{"formula": "InAl2As3", "sg": "I-4m2", "xc": "GW (G0W0 from PBEsol)", "computed band gap [eV]": 1.8}
{"formula": "β-quartz silicon(IV) oxide", "xc": "DFT-PBEsol", "remark": "doubtful", "hole mass (harmonic mean over directions) [m_e]": 2.683}
{"formula": "anatase titanium(IV) oxide", "sg": "I4_1/amd", "case": "biaxial ε∥ = -1%, (001) plane", "xc": "DFT-PBEsol", "strain normal to the (001) plane [%]": 1.610}
{"formula": "rhombohedral TaNbC2", "sg": "R-3m", "xc": "DFT-PBEsol", "density of states within about 0.2 eV of the Fermi level [states/eV per atom]": 0.336, "mean Fermi velocity [10⁵ m/s]": 7.686}
{"formula": "layered LiCoO2", "sg": "R-3m", "xc": "revPBE", "computed smallest direct gap [eV]": 0.923}
{"formula": "cubic Pt3Hg", "sg": "Pm-3m", "case": "biaxial ε∥ = +1.6%, (111) plane", "xc": "PET-OMAD-S (machine-learned potential)", "energy relative to the unstrained cell [meV/atom]": 5.753, "mean in-plane stress, positive in tension [GPa]": 3.443}
{"formula": "Sb2GaAs3", "sg": "P3m1", "xc": "PW91", "density of states within about 0.2 eV of the Fermi level [states/eV per atom]": 0.218}
{"formula": "GaAlP2", "sg": "P3m1", "case": "+2% uniaxial strain along [1-100]", "xc": "DFT-PBEsol", "volume [Å³ per atom]": 21}
{"formula": "Si3C2Sn", "sg": "I-4m2", "case": "at 10 GPa", "xc": "DFT-PBE", "density of states within about 0.2 eV of the Fermi level [states/eV per atom]": 0.274}
{"formula": "Na3CuBr4", "sg": "P-43m", "xc": "DFT-r2SCAN", "lowest optical phonon at the zone centre (negative if imaginary) [cm⁻¹]": 34.18, "mean electronic relative permittivity": 2.690}
{"formula": "W3MoSe8", "sg": "P-6m2", "xc": "rev-vdW-DF2", "mean electron effective mass [electron masses]": 0.54}
{"formula": "Cd2SeTe", "sg": "R3m", "xc": "PBEsol+D3(BJ)", "bulk modulus [GPa]": 55}
{"formula": "cubic SnC7", "sg": "P-43m", "xc": "HSE06@PBE", "computed band gap [eV]": 2.4}
{"formula": "tetragonal BaCrSb2", "sg": "I4/mmm", "xc": "DFT-PBE", "volume [Å³ per atom]": 30}
{"formula": "monoclinic AlGa3As4", "sg": "Pm", "xc": "DFT (LDA)", "computed band gap [eV]": 0.6, "expt.": "Ga0.75Al0.25As (alloy, F-43m): band gap = 1.81 eV (film, 300 K, direct, reflectivity)"}
{"formula": "In2AsSb", "sg": "P-4m2", "xc": "PBE+D3", "computed band gap [eV]": 0.0, "expt.": "InAs0.50Sb0.50 (alloy, zinc blende, F-43m): band gap = 0.11 eV (film, 5 K, magneto-infrared transmission)"}
{"formula": "cubic CsRbNiF6", "sg": "F-43m", "xc": "MACE-MPA-0 (machine-learned potential)", "volume [Å³ per atom]": 19}
{"formula": "orthorhombic Ta3V", "sg": "Cmmm", "xc": "PET-MAD-S 1.6 (machine-learned potential)", "volume [Å³ per atom]": 17}
{"formula": "CsCl-type rhodium aluminide", "xc": "SevenNet-0 (machine-learned potential)", "formation energy [eV per atom]": -1.1, "expt.": "formation enthalpy = -212.7 kJ/mol, or -1.102 eV/atom (powder, direct synthesis calorimetry)"}
{"formula": "tetragonal CaCu2O2", "sg": "I4_1/amd", "case": "uniaxially strained by +1.6% along [110]", "xc": "MACE-MPA-0 (machine-learned potential)", "energy relative to the unstrained cell [meV/atom]": 0.636, "uniaxial stress, positive in tension [GPa]": 0.934}
{"formula": "trigonal Ti2YScO6", "sg": "P3m1", "case": "pressurized to 6 GPa", "xc": "DFT-PBE", "density of states within about 0.2 eV of the Fermi level [states/eV per atom]": 0.402, "spin polarisation near the Fermi level [%]": 94.42, "largest spin moment on one atom [μB]": 0.900}
{"formula": "monoclinic NdFe3B4", "sg": "Pm", "xc": "DFT-PBE", "formation energy [eV per atom]": -0.2}
{"formula": "hexagonal osmium (Os)", "sg": "P6_3/mmc", "xc": "optB86b-vdW", "volume [Å³ per atom]": 14, "expt.": "volume = 13.98 Å³/atom (diffraction)"}
{"formula": "tetragonal Sr3Fe2O5Br2", "sg": "I4/mmm", "xc": "PBE+D2", "density of states within about 0.4 eV of the Fermi level [states/eV per atom]": 0.313, "spin polarisation near the Fermi level [%]": -26.09, "largest spin moment on one atom [μB]": 3.088, "expt.": "ordered moment = 4.07 μB (for Fe, at 2 K, by neutron diffraction, on a powder)"}